Simulation summary

Task: estimate the MACE-MPA-0+D3(BJ) (machine-learned potential) result for Bi2Sb2Se3Te3 [#12].
Answer: bulk modulus 33 GPa

Task: estimate the DFT (r2SCAN) result for a neutral vacant tin site (VSn) in Ag6AlSn intermetallic [#25] (supercell size: 32 atoms, reference: pure elements) (remark: doubtful: it includes the strain energy of another functional's geometry).
Answer: formation energy 1.0 eV

Task: estimate the DFT (PBEsol) result for W4Ta3Mo intermetallic [#6].
Answer: formation energy 0.1 eV/atom

Task: estimate the MACE-MPA-0 (machine-learned potential) result for K2Pb2PSb [#156].
Answer: volume 36 Å³/atom

Task: estimate the rev-vdW-DF2 result for the yttrium ruthenium silicide YRu2Si2 [#139] (remark: doubtful: it includes the strain energy of another functional's geometry).
Answer: formation energy -0.9 eV/atom

Task: estimate the SevenNet-l3i5 (machine-learned potential) result for Ir6Pt intermetallic [#71].
Answer: shear modulus (Hill average) 106.8 GPa and Young's modulus (Hill average) 289.4 GPa

Task: estimate the HSEsol result for the (001) surface of LiNbO3 [C2/c] (14.7 Å film).
Answer: electron affinity 3.1 eV
Measurements on LiNbO3 (R3c) find an electron affinity of 1.5 eV.

Task: estimate the RPBE result for Be3ZnSTe3 [#160].
Answer: computed band gap 2.1 eV

Q: What does r²SCAN+rVV10+SOC give for a neutral vacant thorium site (VTh) in YTh3 intermetallic [#221] (32-site supercell, μ_Th at the Th-rich limit) (remark: doubtful: it includes the strain energy of another functional's geometry)?
A: The formation energy is 2.3 eV.

Task: estimate the DFT (PBE) result for the rubidium potassium gold oxide RbK2AuO [#123] (remark: doubtful: the gap is so narrow that the bands may be inverted).
Answer: mean electron effective mass 0.35 m_e

Task: estimate the DFT (r2SCAN) result for a (110) slab of fcc Ir (8.1 Å thick layer).
Answer: surface energy 3.1 J/m2

Q: What does rigid-ion Morse (force field) give for the zirconium oxide ZrO2 [#137] (remark: doubtful)?
A: The volume is 11 Å³/atom.
Experimentally, it has a volume of 11.16 Å³/atom (diffraction).

Q: What does PBE+D3 give for the (110) surface of zinc-blende InP [F-43m] (12.4 Å film)?
A: The computed smallest direct gap is 1.290 eV.
When bulk InP (sphalerite, F-43m) is measured, the band gap is 1.3 eV.

Task: estimate the DFT (PBE) result for a (11-20) slab of GeS [#160] (15.0 Å thick layer).
Answer: electron affinity 4.1 eV
When GeS (Pnma) is measured, the electron affinity is 4.11 eV (photoemission ionisation energy minus band gap).

Q: What does DFT (PBE) give for HfSnGe4Si2O16 [#12] (remark: doubtful: it includes the strain energy of another functional's geometry)?
A: The formation energy is -2.0 eV/atom.

Q: What does WC give for a (10-10) slab of moncheite (PtTe2) (7.0 Å thick layer)?
A: The density of states within about 0.2 eV of the Fermi level is 0.216 states/eV per atom.